formula & symmetry & method & result & expt. \\
\hline
monoclinic Li$_{3}$Fe$_{2}$P$_{3}$O$_{12}$ & #14 & DFT-HSE06 & calculated minimum vertical gap between the valence and conduction bands 3.97 eV & - \\
layered LiRhO2 & R-3m & DFT-HSE06 & calculated minimum vertical gap between the valence and conduction bands 3.39 eV; calculated electronic band gap E$_{g}$ with SOC included 3.36 eV & - \\
monoclinic Mn$_{5}$KCl$_{12}$ & #11 & DFT-HSE06 & calculated minimum vertical gap between the valence and conduction bands 0.60 eV & - \\
monoclinic RuHgTlCl$_{6}$ & #5 & r2SCAN+rVV10 & calculated minimum vertical gap between the valence and conduction bands 0.34 eV; calculated electronic band gap E$_{g}$ with SOC included 0.28 eV & - \\
C3H7ClOSn & P21/c, #14 & DFT-HSE06 & calculated minimum vertical gap between the valence and conduction bands 4.11 eV; calculated electronic band gap E$_{g}$ with SOC included 4.09 eV; calculated minimum direct band gap with spin-orbit coupling 4.09 eV & - \\
CuAu-ordered AlCuS$_{2}$ & - & DFT-HSE06 & calculated minimum vertical gap between the valence and conduction bands 2.76 eV; calculated electronic band gap E$_{g}$ with SOC included 2.73 eV & AlCuS2 (I-42d): band gap 3.5 eV (optical absorption and thermoreflectance); AlCuS2 (chalcopyrite, I-42d): band gap 3.5 eV (298 K) \\
triclinic (C$_{6}$H$_{8}$N$_{2}$)(C$_{6}$Br$_{2}$F$_{4}$) & #2 & DFT-HSE06 & calculated minimum vertical gap between the valence and conduction bands 4.43 eV; calculated electronic band gap E$_{g}$ with SOC included 4.20 eV & - \\
monoclinic C$_{6}$H$_{2}$Cl$_{4}$ & #14 & r2SCAN+rVV10 & calculated minimum vertical gap between the valence and conduction bands 3.81 eV & - \\